Simulation summary

V2W3O14 (P1, triclinic)
functional: r²SCAN+D4
mean atomic volume: 13.7 Å3/atom

LaMo2SbO9 (C2/c, monoclinic)
functional: HSE06
theoretical bandgap energy: 4.32 eV

Ba6Mo5O20(BO3) (P-1, triclinic), (0 0 1) surface, on: anion
functional: r²SCAN+U
adsorption energy of atomic hydrogen on a surface anion: -2.21 eV

Zr3Si3TeSe2 (P4/nmm, tetragonal)
functional: r²SCAN+rVV10
elongation of the equilibrium crystal shape: 1
flatness of the Wulff polyhedron: 6.01
largest {hkl} Wulff area fraction: 74 %
weighted surface energy of the Wulff shape: 0.53 J m⁻²
formation energy at a particle size of 5 nm: -0.988 eV per atom
degree of sphericity of the equilibrium crystal habit: 0.57

Mg8TiHg7 (P4/mmm, tetragonal), (1 1 4) surface
functional: r2SCAN
remark: on (114), next to Mg and Ti
E_ads(dissociated H2, adjacent fragments, r2SCAN): -1.49 eV

Sn3GeS8 (P2/m)
functional: r²SCAN+rVV10
modulus of rigidity (G): 23 GPa
modulus of elasticity: 57 GPa

Ga(OH)2F (C2, monoclinic)
functional: r2SCAN
average electron effective mass: 0.42 m₀

Ga3Mo2S7 (P-6, hexagonal)
functional: r2SCAN
mean atomic volume: 21.8 Å3/atom

ScHf2GeSi2 (Cmcm, orthorhombic)
functional: r2SCAN
magnetization M: 0.00 μB per atom

LiAlSnSiN4 (I-4, tetragonal), hydrogen interstitial
functional: r2SCAN
remark: may include the filling of a band
binding energy Eb of one inserted H atom: -2.02 eV

dinickel nitride (P4/mmm, tetragonal)
functional: r2SCAN
ΔHf: 0.09 eV per atom

ordered AcGa0.5Al0.5O3 (P4/mmm, tetragonal)
functional: HSE06
theoretical minimum direct band gap: 5.56 eV
theoretical fundamental gap including spin–orbit effects: 5.41 eV

OsBeSi (Fdd2, orthorhombic), (1 0 1) surface
functional: r2SCAN
remark: may be polar
specific surface energy: 2.78 J m⁻²

RbSbO3 (R-3, rhombohedral)
functional: PBE0
magnetization M: 0.00 μB per atom

InNbO3 (R3m)
functional: HSE06
theoretical bandgap energy: 1.30 eV

CsLa3Hf4Sb2Te2O24 (P-3, trigonal)
functional: r2SCAN
ΔHf: -2.71 eV per atom

Ba3Y2Zr2Si16N28 (Pm, monoclinic)
functional: r2SCAN
ΔHf: -1.42 eV per atom

YCo2B2 (I4/mmm, tetragonal)
functional: r2SCAN
ΔHf: -0.52 eV per atom

anti-ReO3 tricopper nitride
functional: r2SCAN
ΔHf: 0.24 eV per atom
observed: formation enthalpy = 74.4 kJ/mol (D0_9, 298.15 K)

Ca7Mn16SiAs16 (Cm, monoclinic)
functional: r2SCAN
mean atomic volume: 21.4 Å3/atom

CuZr4Se4S4 (F-43m, cubic)
functional: r2SCAN
mean atomic volume: 22.6 Å3/atom

GdBeScO4 (Pnma)
functional: r2SCAN
mean atomic volume: 11.0 Å3/atom

SrCu2Si (Pmmn, orthorhombic)
functional: r2SCAN
magnetization M: 0.00 μB per atom

Co2ReO4(OH)3 (P-3, trigonal), scheme: MBD-FI, parts: layers
functional: HSE06 without dispersion (on r²SCAN+U+rVV10's structures)
exfoliation energy per unit area from dispersion-uncorrected HSE06: -1.9 meV/Å^2

Sc2Hf14Ga5C10Br (P-6m2, hexagonal)
functional: r2SCAN
ΔHf: -0.96 eV per atom

Eu2Co17 (R-3m, rhombohedral), (10-11) surface
functional: RPBE
remark: on (10−11), next to Co and Eu
Ea(N2(g) dissociative adsorption, RPBE): 0.92 eV
RPBE activation energy for N2* dissociation: 1.51 eV
ETS for N2 dissociation in RPBE: 0.92 eV
RPBE dissociative adsorption energy of N2 (adjacent fragments): -0.14 eV

Li2SnTeO6 (Pnn2, orthorhombic), (1 0 0) surface
functional: r²SCAN+rVV10
ionisation potential from a semi-local functional: 8.13 eV
semi-local DFT electron affinity (EA): 5.00 eV

CaSc8SiS10 (P-1, triclinic), helium interstitial
functional: r2SCAN
binding energy Eb of one inserted He atom: -0.38 eV
change in cell volume induced by one extra helium atom: 3.9 Å^3
change in total magnetic moment of the cell on adding one He atom: 0.00 Bohr magnetons

BiInSe3 (R3m)
functional: HSE06
theoretical bandgap energy: 1.48 eV
observed: BiInSe3 (alloy, R-3m): band gap = 0.85 eV (film, optical)

Y6Hf12Ga4N9 (C2/m, monoclinic), (0 0 1) surface
functional: r2SCAN
specific surface energy: 1.96 J m⁻²

Ni2Pd3Be3 (P4/mmm, tetragonal)
functional: r2SCAN
density: 8.85 g/cm³
E_compound − E_competing phases: 53 meV per atom
cohesive energy Ec: 4.53 eV per atom
DOS at the Fermi level: 0.43 per eV per atom

Ca4Al6O13 (I-43m), (110) surface
functional: band alignment in G0W0 (on r²SCAN's bands)
remark: a learned potential puts a cut that couldn't be used 1.15 J/m² lower
G0W0 ionization potential: 8.67 eV